Simulation summary

formula, space group, case, functional, remark, result, experiment
TiNbWCo9 intermetallic, Amm2, -, DFT-LDA, -, density of states within about 0.4 eV of the Fermi level 1.112 states/eV per atom, -
Ti3Ir2Sn3 intermetallic, P-62m, "Hf_Ti, 1/9 substitution", HSE06 hybrid DFT, -, density of states within about 0.4 eV of the Fermi level 0.549 states/eV per atom, -
CoAgAl2 intermetallic, I-4m2, "Mn_Co, 1/9 substitution", DFT (PBEsol), -, density of states within about 0.4 eV of the Fermi level 0.477 states/eV per atom; spin polarisation near the Fermi level -12.85 %; net spin moment of the cell 2.652 μB; largest spin moment on one atom 2.598 μB, -
V3Ru intermetallic, Fm-3m, "Vac_Ru×, supercell size: 32 atoms", DFT-LDA, -, density of states within about 0.4 eV of the Fermi level 0.937 states/eV per atom, -
InSn5GaBi, P4/mmm, -, DFT (PBEsol), -, density of states within about 0.4 eV of the Fermi level 0.546 states/eV per atom, -
PdNi2Sn intermetallic, P4/mmm, "Zn_Pd, 1/8 substitution", HISS, "doubtful: the average over energy may be far from the value at the Fermi level itself, and can even change the other way", density of states within about 0.4 eV of the Fermi level 0.235 states/eV per atom, -
Si7C, Pm, "As substituting for Si (site 2 of 7), 1 in 28", AM05, -, density of states within about 0.4 eV of the Fermi level 0.154 states/eV per atom, -
titanium molybdenum nitride TiMoN2, P6_3/mmc, "V_Mo×, supercell size: 32 atoms", r2SCAN meta-GGA, -, density of states within about 0.4 eV of the Fermi level 0.491 states/eV per atom, -
vanadium niobium tantalum carbide VNb2TaC4, R-3m, "N_C (next to 3 Nb and 3 Ta), 1/16 substitution", HLE17, -, density of states within about 0.4 eV of the Fermi level 0.468 states/eV per atom, -
Y3Ni6Al2 intermetallic, Im-3m, "La_Y, 1/12 substitution", GAM, -, density of states within about 0.4 eV of the Fermi level 0.663 states/eV per atom, -
W5Mo7, P2/m, "V substituting for Mo (site 4 of 4), 1 in 14", DFT (PBEsol), -, density of states within about 0.4 eV of the Fermi level 0.544 states/eV per atom, -
TiVFeCo, F-43m, "Zr substituting for Ti, 1 in 8", DFT (PBEsol), -, density of states within about 0.4 eV of the Fermi level 1.094 states/eV per atom; spin polarisation near the Fermi level 36.29 %; net spin moment of the cell 13.92 μB; largest spin moment on one atom 1.024 μB, -
Sc2AsSe, P6_3/mmc, -, HISS, -, density of states within about 0.4 eV of the Fermi level 0.354 states/eV per atom, -
Hf2Pt9Bi intermetallic, P4/mmm, "Hf_Pt× (site 3 of 4), supercell size: 24 atoms", r2SCAN+SOC, -, density of states within about 0.4 eV of the Fermi level 0.471 states/eV per atom, -
lanthanum zirconium tantalum nitride LaZrTaN3, P2_1/m, "C_N (4-fold site), 1/12 substitution", HSE06 hybrid DFT, -, density of states within about 0.4 eV of the Fermi level 0.256 states/eV per atom, -
Ta3NbRu12 intermetallic, Im-3m, -, optB88-vdW, -, density of states within about 0.4 eV of the Fermi level 1.101 states/eV per atom, -
BaPdSi3, I4mm, "Sb substituting for Si (5-fold site), 1 in 15", DFT (PBEsol), -, density of states within about 0.4 eV of the Fermi level 0.327 states/eV per atom, -
hafnium cobalt arsenide HfCoAs, Pnma, -, DFT (PBEsol), -, density of states within about 0.4 eV of the Fermi level 0.439 states/eV per atom, -
ScPd2Cu intermetallic, P4/mmm, "Zn_Cu, 1/8 substitution", r2SCAN meta-GGA, -, density of states within about 0.4 eV of the Fermi level 0.429 states/eV per atom, -
Ta6NbCo6 intermetallic, R-3m, -, DFT (PBEsol), -, density of states within about 0.4 eV of the Fermi level 1.041 states/eV per atom; shear modulus (Hill average) 114.2 GPa; Young's modulus (Hill average) 296.8 GPa; elastic constant C11 431.5 GPa; elastic constant C12 143.0 GPa; elastic constant C13 162.6 GPa, -
lanthanum scandium indium oxide La2Sc2In2O, I4/mmm, "Pb_In, 1/10 substitution", HSE06 hybrid DFT, -, density of states within about 0.4 eV of the Fermi level 0.480 states/eV per atom, -
trichromium dicarbide (Cr3C2), Cmcm, -, DFT (PBEsol), -, density of states within about 0.4 eV of the Fermi level 0.765 states/eV per atom, -
magnesium platinum silicide MgPtSi, Pnma, "Sn_Si, 1/16 substitution", r2SCAN meta-GGA, -, density of states within about 0.4 eV of the Fermi level 0.282 states/eV per atom, -
Mo2Ta4Zr2SiGe3, C2, -, DFT (PBEsol), -, density of states within about 0.4 eV of the Fermi level 0.700 states/eV per atom; energy of mixing from ZrTa2MoSi2 and ZrTa2MoGe2 in the Fmm2 structure 0.984 meV/atom, -
L10 NiFe, P4/mmm, -, r2SCAN meta-GGA, -, density of states within about 0.4 eV of the Fermi level 0.627 states/eV per atom; spin polarisation near the Fermi level -57.13 %; largest spin moment on one atom 2.955 μB, "NiFe (alloy, Fm-3m): ordered moment 2.6 μB (for Fe, neutron diffuse scattering)"
WNb3CN3, P3m1, -, HSE06 hybrid DFT, -, density of states within about 0.4 eV of the Fermi level 0.097 states/eV per atom, -
BaCa2Au2 intermetallic, Cmc2_1, "La_Ba, 1/6 substitution", DFT-LDA, -, density of states within about 0.4 eV of the Fermi level 0.735 states/eV per atom, -
Zn4Sr2GeSi3, P-4m2, "In_Si (4-fold site), 1/12 substitution", r2SCAN meta-GGA, doubtful, density of states within about 0.4 eV of the Fermi level 0.180 states/eV per atom, -
L12 Cu3Au, -, "Ti_Au, 1/8 substitution", HSE06 hybrid DFT, "doubtful: a missing or small moment may come from starting with too little spin, or none", density of states within about 0.4 eV of the Fermi level 0.285 states/eV per atom, -
Au3Ag2In3 intermetallic, P6_3/mcm, "Zn_Ag, 1/8 substitution", HSE12s, -, density of states within about 0.4 eV of the Fermi level 0.247 states/eV per atom, -
La13Zn2 intermetallic, P-1, "Au_Zn, 1/4 substitution", HSE06 hybrid DFT, -, density of states within about 0.4 eV of the Fermi level 1.090 states/eV per atom, -
Rh2ZnIn2 intermetallic, P4/mbm, -, DFT (PBEsol), -, density of states within about 0.4 eV of the Fermi level 0.415 states/eV per atom, -